Computed values

* barium zinc oxide BaZnO (space group P4/nmm): r2SCAN total magnetic moment per atom 0.00 μB/atom
* Ti2WO6 (space group P21/m): r2SCAN+U average volume per atom 13.3 Å³ per atom
* C2 O6 Rb1 Sc1 (010) surface (space group C2/c): r2SCAN surface energy σ 0.48 J m-2
* Ni-Pd-Cu compound Ni2Pd4Cu3 (space group I4/mmm), double counting: fixed, bands: r2scan, kelvin: 600: r2SCAN+DMFT at 600 K with a fixed double counting, paramagnetic E_g (DMFT, paramagnetic) 0.0 eV
* strontium beryllium silicide SrBeSi5 (space group Cmc21), (110) face: r2SCAN surface energy σ 1.03 J m-2
* nickel palladium telluride Ni3Pd13Te2 (space group P4/mmm): r2SCAN enthalpy of formation -0.09 eV/atom
* C10 Ca3 Fe4 Mg1 O30 (space group P1): r2SCAN+U bulk modulus 48 GPa
* potassium bismuth phosphide K18BiP5 (space group P-6m2): HSE06 theoretical band gap E_g 0.62 eV
* Mo3Mn3C (space group Fd-3m): PBEsol mass density 9.32 g cm⁻³, formation energy with respect to competing phases 6 meV per atom, density of states at the Fermi level 0.88 per eV per atom
* Cu1 In1 Mn1 O5 Zn2 (space group R3m): r2SCAN+U average volume per atom 12.8 Å³ per atom
* lead magnesium oxide PbMg2O4 (space group Fd-3m): r2SCAN theoretical band gap E_g 1.12 eV
* cobalt aluminum boride Co20Al3B6 (space group Fm-3m): r2SCAN mass density 7.83 g cm⁻³, formation energy with respect to competing phases 34 meV per atom, cohesive energy E_c 5.11 eV/atom, density of states at the Fermi level 0.86 per eV per atom
* chalcopyrite copper aluminum telluride: r2SCAN theoretical direct gap E_g^dir 1.65 eV [expt.: band gap = 2.06 eV]
* BeCoS2 (space group R3m): r2SCAN enthalpy of formation -0.82 eV/atom
* ordered Sn0.5Ge0.5S (001) surface (space group P21): r2SCAN surface energy σ 0.23 J m-2
* barium cobalt nitride BaCo4N2 (space group P-1): r2SCAN (remark: the magnetic order is undecided) maximum on-site magnetic moment 1.98 Bohr magnetons, magnetization 0.88 T, magnitude of the spin polarization at the Fermi level 35 %, energy gain of the FM state over the most stable alternative spin configuration 1 meV per magnetic atom
* Ti-W-Fe compound Ti2W13Fe (space group R-3m): r2SCAN bulk modulus 277 GPa
* CuMn2F6 (space group C2/m): r2SCAN+U enthalpy of formation -2.53 eV/atom
* Fe1 Ga2 Mo1 Ru3 Sc1 (space group Cmme): PBEsol mass density 9.57 g cm⁻³, formation energy with respect to competing phases 37 meV per atom, density of states at the Fermi level 0.70 per eV per atom
* N4 O1 Ti4 (130) surface (space group I4/m): r2SCAN surface energy σ 1.32 J m-2
* calcium cobalt iron nitride Ca2CoFe2N3 (space group Pccn): r2SCAN maximum on-site magnetic moment 2.22 Bohr magnetons, magnetization 0.00 T, energy gain of the FM state over the most stable alternative spin configuration -240 meV per magnetic atom
* scandium cobalt nickel arsenide ScCoNi3As4 (space group P3m1): r2SCAN+rVV10 average volume per atom 15.0 Å³ per atom
* manganese germanide Mn5Ge3 (space group Pbam): r2SCAN mass density 6.75 g cm⁻³, cohesive energy E_c 3.61 eV/atom, density of states at the Fermi level 0.371 per eV per atom
* Mn3Pd2Ga (space group C2/m): r2SCAN enthalpy of formation -0.39 eV/atom
* gallium titanium nitride GaTiN (space group P4/nmm): r2SCAN total magnetic moment per atom 0.00 μB/atom
* MnCoGa6 (space group Cmmm), double counting: fixed, kelvin: 600: PBEsol+DMFT at 600 K with a fixed double counting, paramagnetic E_g (DMFT, paramagnetic) 0.0 eV, mass enhancement m*/m from DFT+DMFT 1.40, γ per formula unit (DMFT) 7.1 mJ/(mol K²), local magnetic moment at long times in dynamical mean-field theory 0.40 Bohr magnetons, equal-time local moment from DMFT 1.99 Bohr magnetons
* Ti-Ni-Zn compound Ti3Ni8Zn5 (space group Pm-3m): r2SCAN enthalpy of formation -0.35 eV/atom
* In2IrO5 (space group P21/c): r2SCAN mass density 8.94 g cm⁻³, formation energy with respect to competing phases 133 meV per atom, cohesive energy E_c 4.65 eV/atom, density of states at the Fermi level 0.24 per eV per atom
* ClF5 (chlorine pentafluoride) (space group Cmc21), (221) face: r2SCAN surface energy σ 0.03 J m-2
* KSrGeNbO6 (space group P63/mmc): r2SCAN bulk modulus 172 GPa
* VO (vanadium monoxide) (space group Pm-3m), face: (1 0 0): the study of a magnetic slab (r2SCAN) theoretical spin-resolved surface bandgap of a magnetic metal (one spin channel) 0.00 eV
* As1 B3 P2 (010) surface (space group Imm2): r2SCAN+rVV10 surface energy σ 2.04 J m-2